Calculated properties

LDA predicts that Cs2RbScF6 (Fm-3m) has a formation energy of -3.5 eV per atom.
BEEF-vdW predicts that HfZrTi2S8 (P2/m) has a formation energy of -1.5 eV per atom.
r²SCAN+rVV10 gives MoVPtWSe8 (No. 3) a formation energy of -0.5 eV per atom.
PBEsol predicts that In5Ga2PSb6 (No. 160) has a formation energy of -0.1 eV per atom.
vdW-DF-cx gives CsYCdBr6 (No. 149) (remark: doubtful: it includes the strain energy of another functional's geometry) a formation energy of -1.8 eV per atom.
PET-MAD-S 1.6+D3(BJ) (machine-learned potential) gives YSc2Al2N5 (No. 12) a formation energy of -1.8 eV per atom.
r2SCAN predicts that Zr3RuRh2 (No. 164) has a formation energy of -0.8 eV per atom.
SevenNet-0 (machine-learned potential) gives LaO3 (No. 63) a formation energy of -2.1 eV per atom.
LDA gives MgZn2S2Se (No. 44) (remark: doubtful: it includes the strain energy of another functional's geometry) a formation energy of -1.0 eV per atom.
r2SCAN gives Ag2In3 (P4/mbm) a formation energy of 0.0 eV per atom.
TPSS predicts that RbTl3Ta2S2Br10 (No. 25) (remark: doubtful: it includes the strain energy of another functional's geometry) has a formation energy of -1.0 eV per atom.
LDA predicts that Sc2PdCu2 (No. 139) (remark: doubtful: it includes the strain energy of another functional's geometry) has a formation energy of -0.5 eV per atom.
LAK predicts that Mg6Te5Se (No. 12) has a formation energy of -0.9 eV per atom.
rVV10 predicts that Ti2VSe6 (No. 12) has a formation energy of -0.9 eV per atom.
r²SCAN+rVV10 gives a two-dimensional (2D) nanosheet of MnCo2Se6 (No. 12) (1 layer) a formation energy of -0.3 eV per atom.
PBEsol gives CoCuSn3 (No. 186) a formation energy of -0.1 eV per atom.
r2SCAN gives keatite (silicon dioxide) a formation energy of -3.0 eV per atom. Measurements on SiO2 (amorphous) find a formation enthalpy of -903.49 kJ/mol (298.15 K).
PBEsol gives Ru2IrSi3 (No. 123) a formation energy of -0.6 eV per atom.
r²SCAN+D3(BJ) predicts that RhTeBr (C2/m) has a formation energy of -0.6 eV per atom.
PET-MAD-S 1.6 (machine-learned potential) gives Pt3Pd2Zn4 (No. 164) a formation energy of -0.5 eV per atom.
PBEsol gives Ga2O3 (Pbcn) a formation energy of -1.9 eV per atom. In experiments on Ga2O3 (C2/m), the formation enthalpy is -1089 kJ/mol, or -2.258 eV/atom (298 K, Kubaschewski thermochemical tables).
PBEsol predicts that Zr12Ag2ZnGa (No. 202) has a formation energy of -0.2 eV per atom.
r2SCAN gives ZnAl (P4/mmm) a formation energy of 0.0 eV per atom.
LDA gives Hf5MoSi4 (P4/m) (remark: doubtful: it includes the strain energy of another functional's geometry) a formation energy of -0.8 eV per atom.